First-principles data

| crystal | space group | case | functional | V/N [A^3/atom] | expt. |
|---|---|---|---|---|---|
| VSrI4 | #10 | - | rev-vdW-DF2 | 38 | - |
| RhSbS | Pmn21 | -0.75% uniaxial strain along [100] | MACE-MPA-0 (machine-learned potential) | 20 | - |
| Ga2Cu2YBa | #164 | +1.2% uniaxial strain along [1-100] | r2SCAN meta-GGA | 23 | - |
| calcite-type iron borate | - | - | DFT (PBEsol) | 9 | volume = 8.95 Å³/atom (diffraction) |